Compound	Space group	Case	Functional	Remark	Computed minimum vertical band gap [eV]	measured
zinc-blende AlP	F-43m	+2% biaxial strain in the (001) plane	PBE+D3	-	2.974	unstrained AlP (F-43m): smallest direct gap 3.62 eV
Ga3B2N5	I-4m2	+4.5% shear strain between [001] and [110]	PBE0	-	5.000	-
α-gallium sesquioxide	R-3c, no. 167	(0001)-plane biaxial strain: +1.6%	RPBE	-	2.775	unstrained Ga2O3 (α (corundum), R-3c): smallest direct gap 5.3 eV
WMoS4	P-6m2	-	PBEsol0	-	2.629	Mo0.5W0.5S2 (alloy, P63/mmc): smallest direct gap 1.86 eV (300 K, A exciton transition energy, exciton binding not added)
rock-salt MgSe	Fm-3m	-	PBE+D3	-	2.589	MgSe (zincblende, F-43m): band gap 4.0 eV
SrBr2 (strontium dibromide)	Fm-3m, no. 225	at the lattice parameters of SrCl2	HSE06@PBE	-	5.427	-
ordered AlP0.5As0.5	R3m, no. 160	+2% (0001) biaxial strain, out-of-plane dimension fixed	HSE06@PBE	-	2.716	-
ordered InSe0.75S0.25	P3m1, no. 156	-	GW (G0W0@PBE)	-	1.051	-
Cu2GaAlSe4	I-4	-1.5% uniaxial strain along [100]	GGA-PBEsol	-	0.541	-
CsRbGe2Br6	P4/mmm	-	HSE	-	1.265	-
ZnSn3O4	I4mm	+2% uniaxial strain along [001], other dimensions held	HSEsol	doubtful: the k-points may have missed a band edge, or a crossing of bands	2.683	-
Li6PBi	P-6m2, no. 187	+1.5% (0001) biaxial strain, out-of-plane dimension fixed	GW (G0W0@PBE)	-	1.751	-
Bi2Sb4Se6Te3	-	2D form	PBE0@PBE	-	2.001	-
Mg4S2SeTe	P3m1, no. 156	(0001)-plane biaxial strain: -4.5%	SCAN	-	1.448	-
CsRbLi4Cl6	C2/m, no. 12	+1% (001) biaxial strain, out-of-plane dimension fixed	HSE06@PBE	-	6.351	-
GaTe (gallium monotelluride)	-	2D form	HSE06@PBE	-	2.735	-
CuPt-ordered In0.5Ga0.5P	-	-	PBE0	-	2.258	band gap 1.85 eV (CuPt-ordered, 298 K, ordered alloy, smallest gap observed)
Mg2Zn2S3Se	P3m1, no. 156	(0001)-plane biaxial strain: -0.8%	GGA-PBE	-	1.928	-
BaMgTi2O6	R3m, no. 160	-	r2SCAN0	-	5.100	-
CuBiCl4	R-3m, no. 166	-	r²SCAN	-	1.044	-
NaNbO3	R3c	-	HSE06@PBE	-	4.683	NaNbO3 (Pbcm): smallest direct gap 4.45 eV (295 K, spectroscopic ellipsometry)
GaAl3P2As2	Pm, no. 6	uniaxial [001] strain of +0.8%	HSE06@PBE	-	2.017	-
Mo4Se5S3	Cm	-0.5% uniaxial strain along [010]	r2SCAN+D3(BJ)	-	1.567	-
SnSiO4	Cmmm	+2% biaxial strain in the (001) plane, other dimensions held	GW (G0W0@PBEsol)	-	3.575	-
Na3Cl2Br	P-6m2, no. 187	(0001)-plane biaxial strain: +1.5%	HSE06+D3(BJ)	-	5.234	-
alpha-BIBO	-	-	LAK	-	4.748	-
ordered Si0.5Sn0.5	P6_3mc, no. 186	(0001)-plane biaxial strain: -0.5%	HSE	-	0.788	-
willemite-II trisilicon tetranitride	I-43d, no. 220	-	GGA-PBE	-	4.267	Si3N4 (γ, spinel, Fd-3m): band gap 5.05 eV (direct)
tausonite (strontium titanium trioxide)	-	-	HSE	-	3.712	smallest direct gap 3.75 eV (cubic perovskite, Γ-Γ)
La2O2Se	P-3m1	-2% uniaxial strain along [0001]	HSE06@PBE	-	4.140	-
CuAlO2 (copper aluminum dioxide)	Pna2_1, no. 33	(010)-plane biaxial strain: +3%	HSE	-	2.115	-
InAlO3	R32, no. 155	-4.5% (0001) biaxial strain, out-of-plane dimension fixed	PBE+D4	-	3.631	-